CdHfAs2 in R-3m, No. 166, on the lattice of MgHfAs2; GGA-PBEsol; lowest zone-center optical phonon frequency (negative if imaginary) 77.38 cm⁻¹
SrZn2O3 in Immm, No. 71, -1.5% biaxial strain in the (001) plane; MACE-MPA-0 (machine-learned potential); atomic volume 12.6 Å3/atom
LiAgGa2S4 in I-42m; GGA-PBEsol; G_Hill 22.91 GPa; polycrystalline Young's modulus (Hill) 60.90 GPa; second-order elastic constant C11 78.50 GPa; second-order elastic constant C12 56.83 GPa; second-order elastic constant C13 45.77 GPa
HfTaNi6 in P-6m2, No. 187; GGA-PBEsol; bulk modulus K 226 GPa
NbNiGe in P4/nmm, No. 129; rSCAN; heat of formation -0.49 eV atom⁻¹
SrCa2S3 in P-3m1, No. 164; MACE-MPA-0+D3(BJ) (machine-learned potential); second-order elastic constant C44 48.32 GPa; Poisson's ratio (Hill) 0.228; longitudinal sound speed in the polycrystalline material 6.023 km s⁻¹; speed of sound (shear waves, polycrystal) 3.577 km s⁻¹; θ_D^el 409.4 K
LaScTa2O8 in C2, No. 5, on the lattice of LaLuTa2O8; HSE; theoretical E_g 5.29 eV
AlN in Fm-3m, +0.8% uniaxial strain along [111]; PBE0; theoretical minimum direct energy gap 7.872 eV [experiment: AlN (F-43m): smallest direct gap 5.93 eV (film, spectroscopic ellipsometry)]
LaAgF4 in P4/mmm, No. 123; MS1; theoretical E_g 3.13 eV
ZrTa2C3 in Immm, No. 71; LDA; heat of formation -0.78 eV atom⁻¹
Pb2SnNbO6 in R3m; PBEsol+DMFT; highest long-lived on-site d-electron moment in the paramagnetic (PM) phase 0.273 μ_B; largest unscreened (instantaneous) d-shell local moment 1.453 μ_B; mass enhancement m*/m 1.205
CsBr in P63/mmc, started as wurtzite; GW (G0W0@HSE06); theoretical E_g 6.99 eV [experiment: CsBr (CsCl type, Pm-3m): band gap 7.3 eV (mostly low-temperature values)]
ScTiAuGa in P4mm, No. 99; MACE-MPA-0 (machine-learned potential); second-order elastic constant C44 63.24 GPa; Poisson's ratio (Hill) 0.313; longitudinal sound speed in the polycrystalline material 4.335 km s⁻¹; speed of sound (shear waves, polycrystal) 2.263 km s⁻¹; θ_D^el 289.1 K
MgAu2ZnGa in P3m1, No. 156; PET-MAD-S 1.6 (machine-learned potential); lowest zone-center optical phonon frequency (negative if imaginary) 56.32 cm⁻¹
In3GaN2As2 in Amm2; HSE (remark: without LO-TO splitting); highest-frequency Γ mode without LO–TO splitting 471 cm⁻¹
Rb2TlI3 in Immm, No. 71, -1.5% biaxial strain in the (001) plane; HSE (remark: without LO-TO splitting); highest-frequency Γ mode without LO–TO splitting 89 cm⁻¹